Calculated properties

Task: estimate the B3LYP result for rhombohedral CuSiO3·H2O (R-3).
Answer: elastic modulus C33 172 GPa, elastic modulus C44 45.0 GPa and elastic modulus C66 42.1 GPa

Q: What does PBE give for AsGa?
A: The elastic modulus C33 is 99.5 GPa, the elastic modulus C44 is 51.3 GPa and the elastic modulus C66 is 51.3 GPa.
In the lab, it shows a C44 of 59 GPa (cubic, single crystal, 298 K, adiabatic).

Task: estimate the r2SCAN+D4 result for tetragonal Be12Ti (I4/mmm).
Answer: elastic modulus C33 312 GPa, elastic modulus C44 139 GPa and elastic modulus C66 125 GPa

Task: estimate the LDA result for triclinic CuO4W.
Answer: elastic modulus C33 211 GPa, elastic modulus C44 76.2 GPa and elastic modulus C66 82.1 GPa

Task: estimate the rVV10 result for rock-salt LiBr (Fm-3m).
Answer: elastic modulus C33 48.9 GPa, elastic modulus C44 20.0 GPa and elastic modulus C66 20.0 GPa
Experiment gives it a C44 of 19.02 GPa (B1, single crystal, 298 K, adiabatic).

Q: What does optB86b-vdW give for hexagonal CW?
A: The elastic modulus C33 is 959 GPa, the elastic modulus C44 is 309 GPa and the elastic modulus C66 is 237 GPa.
Measurements on CW (P-6m2) find a C33 of 972 GPa (single crystal, ultrasonic pulse-echo) and a C44 of 328 GPa (single crystal).

Task: estimate the LAK result for MnP-type AsCr.
Answer: elastic modulus C33 140 GPa, elastic modulus C44 95.1 GPa and elastic modulus C66 57.4 GPa

Q: What does LDA give for cubic Ni2O4Si (Fd-3m)?
A: The elastic modulus C33 is 389 GPa, the elastic modulus C44 is 87.2 GPa and the elastic modulus C66 is 87.2 GPa.
As measured, it has a C44 of 106 GPa (spinel, single crystal, 298 K).

Task: estimate the r2SCAN0 result for half-Heusler CoHfSb.
Answer: elastic modulus C33 331 GPa, elastic modulus C44 89.0 GPa and elastic modulus C66 89.0 GPa

Q: What does revTPSS give for C15 NbCr2 (Fd-3m)?
A: The elastic modulus C33 is 324 GPa, the elastic modulus C44 is 75.4 GPa and the elastic modulus C66 is 75.4 GPa.

Task: estimate the r2SCAN+D4 result for hexagonal LuMnO3 (P6_3cm).
Answer: elastic modulus C33 368 GPa, elastic modulus C44 106 GPa and elastic modulus C66 57.8 GPa

Task: estimate the vdW-DF2 result for brucite (H2MgO2).
Answer: elastic modulus C33 44.5 GPa, elastic modulus C44 19.4 GPa and elastic modulus C66 53.1 GPa
Experiment gives it a C33 of 46.3 GPa (brucite, trigonal, single crystal, 300 K, Brillouin scattering) and a C44 of 21.7 GPa (brucite, trigonal, single crystal, 300 K, Brillouin scattering).